First-principles data

AlNb<sub>2</sub>Mo (space group #71) | DFT (LDA) | formation energy per atom: -0.13 eV atom⁻¹
TlScO<sub>2</sub> (space group #46) | hybrid DFT (HSE06) | calculated smallest direct gap: 3.762 eV
CdS (space group R3m) | hybrid DFT (HSE06) | calculated smallest direct gap: 2.202 eV [experiment: CdS (wurtzite, P63mc): band gap = 2.42 eV (at Γ)]
C6H16ClN (space group P31c), at 2 GPa | rVV10 | lowest ω<sub>opt</sub>(Γ) (< 0 if imaginary): 57.13 cm^-1
CdSnZn<sub>2</sub>Te<sub>4</sub> (space group #39) | DFT-PBEsol | D<sub>calc</sub>: 5.460 g/cm3 | average nearest-neighbor distance: 2.708 Å | lattice constant a: 9.321 Å | lattice constant b: 9.077 Å | lattice constant c: 12.54 Å
SrBiFeSnO<sub>6</sub> (space group #146), lattice fixed to that of SrBiFeTiO<sub>6</sub> | hybrid DFT (HSE06) | average nearest-neighbor distance: 2.075 Å | average of the 6 shortest interatomic distances from the Sn site: 2.038 Å
FePSe (space group Immm) | MS0 | net magnetic moment μ: 0.42 μB/atom
CsUF<sub>6</sub> (space group #148) | hybrid DFT (HSE06) | formation energy per atom: -3.74 eV atom⁻¹ [experiment: formation enthalpy = -2739 kJ/mol (298.15 K, solution calorimetry)]
C16H6Cl2N4 (space group P21/c) | HSE06+D3(BJ) (remark: doubtful) | orientationally averaged effective hole mass (harmonic average): 3.900 mₑ
Au3Zn (space group Immm) | DFT (r2SCAN) | volume: 16.7 Å3/atom [experiment: Au3Zn (Cmce): volume = 16.26 Å³/atom (diffraction)]
Mn<sub>2</sub>Rh<sub>3</sub>Ge (space group #194), lattice fixed to that of Mn<sub>2</sub>Co<sub>3</sub>Ge | DFT (r2SCAN) | average nearest-neighbor distance: 2.495 Å | average of the 12 shortest interatomic distances from the Rh site: 2.591 Å
Ta3Mn5Co3Zn (space group P3m1) | SevenNet-l3i5 (machine-learned potential) | elastic stiffness coefficient c<sub>44</sub>: 54.18 GPa | ν (Hill average): 0.370 | polycrystalline P-wave velocity: 5.227 km s⁻¹ | transverse elastic wave velocity in the polycrystal: 2.375 km s⁻¹ | Debye temperature Θ<sub>D</sub> from the average sound velocity: 340.8 K
Zn<sub>3</sub>Pb<sub>5</sub>Se<sub>4</sub>Te<sub>4</sub> (space group #8) | PET-OMat-S (machine-learned potential) (remark: without LO-TO splitting) | highest optical phonon frequency at Γ: 184 cm^-1
C<sub>4</sub>S<sub>6</sub> (space group #14) | DFT (LDA) | calculated smallest direct gap: 1.499 eV
Mg2MnSe3 (space group Imm2), spins 120° spiral | DFT (LDA) | net magnetic moment μ: 0.00 μB/atom
MnCo (space group #65) | DFT-PBEsol (remark: not the ground state; doubtful) | K<sub>0</sub>: 183 GPa
YWN<sub>3</sub> (space group #12) | hybrid DFT (HSE06) | calculated E<sub>gap</sub>: 1.29 eV
NiTa<sub>2</sub>F<sub>12</sub> (space group #2) | hybrid DFT (HSE06) | net magnetic moment μ: 0.13 μB/atom
C<sub>5</sub>H<sub>10</sub>N<sub>2</sub>NiO<sub>8</sub> (space group #2), 2 GPa | DD-RSH-CAM | net magnetic moment μ: 0.08 μB/atom
TaRu<sub>4</sub>Au (space group #216), lattice fixed to that of TaFe<sub>4</sub>Au | MACE-MPA-0 (machine-learned potential) | polycrystalline P-wave velocity: 7.100 km s⁻¹ | transverse elastic wave velocity in the polycrystal: 2.967 km s⁻¹ | Debye temperature Θ<sub>D</sub> from the average sound velocity: 421.5 K
CaPt<sub>2</sub>ZnSn (space group #129) | AM05 | formation energy per atom: -0.65 eV atom⁻¹
In<sub>2</sub>Ga<sub>4</sub>Te<sub>5</sub>Se (space group #8), -1.5% isotropic strain within the (010) plane | HSE06+D3 | calculated smallest direct gap: 1.493 eV | energy difference ΔE with respect to the unstrained lattice: 2.229 meV/atom | mean in-plane stress (negative in compression): -0.971 GPa
Co<sub>2</sub>Ag<sub>2</sub>CuRu (space group #12) | DFT-PBEsol | net magnetic moment μ: 0.79 μB/atom
LaPdZn (space group Pnma), +1% uniaxial strain along [001] | hybrid DFT (HSE06) | volume: 22.0 Å3/atom
Pt<sub>2</sub>CoPdNi<sub>4</sub>Si<sub>4</sub> (space group #38) | PET-OMat-S (machine-learned potential) | lowest ω<sub>opt</sub>(Γ) (< 0 if imaginary): 82.11 cm^-1
AgCu4CoSn2 (space group Pmm2), +2% biaxial strain in the (010) plane | DFT-PBEsol | mean in-plane stress (negative in compression): 3.898 GPa
Sc<sub>4</sub>AsTe<sub>4</sub> (space group #12) | DFT-PBEsol | volume: 25.2 Å3/atom
Nb<sub>3</sub>ZnIn<sub>2</sub> (space group #123) | SG4 | isotropic shear modulus μ (Hill approximation): 61.07 GPa | Hill-averaged Young's modulus: 161.2 GPa | elastic stiffness coefficient c<sub>11</sub>: 286.3 GPa | elastic stiffness coefficient c<sub>12</sub>: 68.12 GPa | elastic stiffness coefficient c<sub>13</sub>: 104.9 GPa | elastic stiffness coefficient c<sub>33</sub>: 218.6 GPa
Fe<sub>2</sub>Si<sub>8</sub>As<sub>3</sub>P<sub>5</sub> (space group #1), P1 atomic arrangement with 47% mixed pairs | DFT-PBEsol | relative energy taking the P1 atomic ordering with 58% unlike-species pairs as zero: 4.391 meV/atom
FePd3Cu (space group Cmcm) | MACE-MPA-0 (machine-learned potential) (remark: without LO-TO splitting) | highest optical phonon frequency at Γ: 219 cm^-1
Sr3Ga3Ge2NbO14 (space group P321) | MACE-MPA-0 (machine-learned potential) | K<sub>0</sub>: 86 GPa
PbSnO<sub>3</sub> (space group #227) | DFT (r2SCAN) | volume: 15.0 Å3/atom [experiment: volume = 15.39 Å³/atom (diffraction)]